First-principles data

La4CoCl5 [C2/m], (100) surface, 16.0 Å film / DFT (r2SCAN) / surface formation energy 0.1 J/m²
monoclinic ordered Cd0.25Zn0.75S0.75Te0.25 [Cm] / PET-MAD-S 1.6+D3(BJ) (machine-learned potential) / bulk modulus 61 GPa
tetragonal Au4Ba3La [P4/mmm], neutral lanthanum on the barium site (8-fold site), 32-site supercell / vdW-DF / DOS near EF (about ±0.4 eV) 0.754 states/eV per atom
triclinic Cd3Hg4STe6 [P1], zinc substitutional on mercury (site 2 of 4), substitution level 1/8 / SevenNet-l3i5+D3(BJ) (machine-learned potential) / substitutional energy -0.6 eV
tetragonal AgCuZn2 [I-4m2] / PET-MAD-S 1.6 (machine-learned potential) / bulk modulus 102 GPa
rhombohedral Co3FeSc2 [R-3m], hafnium substitutional on scandium, substitution level 1/8 / hybrid DFT (HSE06) (remark: doubtful: it includes the strain energy of another functional's geometry) / substitutional energy 0.1 eV
orthorhombic AlO4W [Cmmm] / MN12-L / DOS near EF (about ±0.4 eV) 0.178 states/eV per atom
rhombohedral Au3In3Sb [R-3], (0001) surface, 11.2 Å thin film / DFT (r2SCAN) (remark: doubtful) / DOS near EF (about ±0.2 eV) 0.365 states/eV per atom
orthorhombic CrInO3 [Pnma] / PBEsol+SOC (remark: not the ground state) / maximum local spin moment 2.783 Bohr magnetons / maximum on-site orbital magnetic moment (absolute value) 0.030 Bohr magnetons; vs experimental value: ordered moment = 2.5 μB (for Cr, at 1.5 K, by neutron diffraction, on a polycrystal)
SiTe [Cmc21], sheet, 1 layer / SCAN+rVV10 / VBM depth below vacuum 4.6 eV
cubic CoInIrSc [F-43m] / DFT (r2SCAN) / V/N 16 Å³/atom
monoclinic La2PdZn [P21/m] / PET-MAD-S 1.6 (machine-learned potential) (remark: doubtful: it relaxed to a cell whose proportions differ from the given one's by over 8%) / shear modulus (VRH average) 11.41 GPa / VRH Young's modulus 31.88 GPa / VRH Poisson's ratio 0.397 / longitudinal wave speed cL in a polycrystal 3.072 km/s / polycrystalline shear wave velocity 1.268 km/s / Debye temperature ΘD from the average sound velocity 143.7 K
monoclinic Hf3S4Te2 [C2/m] / rVV10 (remark: without LO-TO splitting) / highest Γ-point phonon frequency 312 cm⁻¹
tetragonal AlHf2Ni2Sb [I-42d] / DFT (r2SCAN) / formation energy per atom -0.7 eV per atom
TiCuAl [P-6m2], (11-20) surface, 8.4 Å film / EAM (force field) / surface formation energy 1.2 J/m²
Mo2SnSe6 [Cm], neutral Mo interstitial, 27-atom cell / hybrid DFT (HSE06) (remark: doubtful: the average over energy may be far from the value at the Fermi level itself, and can even change the other way) / DOS near EF (about ±0.4 eV) 0.123 states/eV per atom
orthorhombic Al4Au3MgSr2 [C222], silicon substitutional on aluminum (site 1 of 3), substitution level 1/12 / DFT (r2SCAN) / lattice parameter a 6.276 angstrom / lattice parameter b 6.290 angstrom / lattice parameter c 10.97 angstrom / average bond length at the dopant site (4 nearest neighbors) 2.567 angstrom / relative change in volume per atom -0.617 %
tetragonal FeTa4Zn [P4/mcc], neutral iron on the zinc site, 24-site supercell / DFT (PBEsol) / DOS near EF (about ±0.4 eV) 1.073 states/eV per atom
Mg3HgS4 [Cmmm], As substituting for S (next to 2 Hg and 4 Mg), 1 in 16 / hybrid DFT (HSE06) / computed E_LUMO − E_HOMO 0.000 eV
hexagonal Ge3La3Sc2 [P63/mcm], neutral nitrogen interstitial defect, vs. pure elements, 32 atoms/cell / DFT (PBEsol) / formation energy -3.0 eV
trigonal BLa2Pd6 [P-3m1], (0001) surface, 21.2 Å thin film / r²SCAN+SOC / DOS near EF (about ±0.2 eV) 0.337 states/eV per atom
CuGeP2 [I-42d] / DFT (PBEsol) / bulk modulus 94 GPa
monoclinic Mo2Pt5Rh2 [C2/m], (100) surface, 8.2 Å thin film / DFT (r2SCAN) / average nearest-neighbor distance 2.640 angstrom / separation of the film's two opposite outermost atomic planes 6.708 angstrom / shortest interatomic distance 2.575 angstrom
Fr2Se, slab cut parallel to the (110) plane, ca. 15 Å thick / HSE12 / computed energy gap 2.2 eV